{"formula": "Hf3NbC4", "sg": "R-3m", "xc": "r2SCAN", "volume [Å3/atom]": 12.2}
{"formula": "orthorhombic FeCo₂Sn₃", "sg": "Cmmm, no. 65", "xc": "PBEsol", "volume [Å3/atom]": 16.7}
{"formula": "monoclinic Mg₁₁CdP₄N₄", "sg": "Cm, no. 8", "xc": "r2SCAN", "volume [Å3/atom]": 14.7}
{"formula": "orthorhombic Ba₅IrPtIn", "sg": "Ima2, no. 46", "xc": "r2SCAN", "volume [Å3/atom]": 36.8}
{"formula": "tetragonal MgCuGaSn₃As₆", "sg": "P4̄2m, no. 111", "xc": "r²SCAN+rVV10", "volume [Å3/atom]": 25.4}
{"formula": "cubic Mg₆Ta₁₀C₁₅", "sg": "Im3̄m, no. 229", "xc": "r2SCAN", "volume [Å3/atom]": 11.5}
{"formula": "triclinic MgWO₄·H₂O", "sg": "P1̄, no. 2", "xc": "r2SCAN", "volume [Å3/atom]": 11.9}
{"formula": "tetragonal Sr₃La₄O₃", "sg": "I4/mmm, no. 139", "xc": "r²SCAN+rVV10", "volume [Å3/atom]": 24.7}
{"formula": "orthorhombic LaRuSi₂", "sg": "Cmcm, no. 63", "xc": "r2SCAN", "volume [Å3/atom]": 19.2}
{"formula": "tetragonal MgZnTe₂", "sg": "P4̄m2, no. 115", "xc": "r²SCAN+rVV10", "volume [Å3/atom]": 30.7}
{"formula": "rhombohedral HoZnPO", "sg": "R3̄m, no. 166", "xc": "r²SCAN+rVV10", "volume [Å3/atom]": 16.0}
{"formula": "tetragonal MnAl₂Te₄", "sg": "I4̄2m, no. 121", "xc": "HSE06", "volume [Å3/atom]": 32.0}
{"formula": "monoclinic TiTaN₃", "sg": "C2/m, no. 12", "xc": "r²SCAN+rVV10", "volume [Å3/atom]": 12.0}
{"formula": "orthorhombic silicon diselenide (SiSe₂)", "sg": "Ibam, no. 72", "xc": "HSE06+D3", "volume [Å3/atom]": 26.3, "experimental value": "volume = 28.28 Å³/atom (diffraction)"}
{"formula": "monoclinic Y₁₁ScCo₃₅GaB₂₄", "sg": "Cm, no. 8", "xc": "r2SCAN", "volume [Å3/atom]": 10.8}
{"formula": "cubic Sc₆Ta₂C₇", "sg": "Fm3̄m, no. 225", "xc": "r2SCAN", "volume [Å3/atom]": 12.8}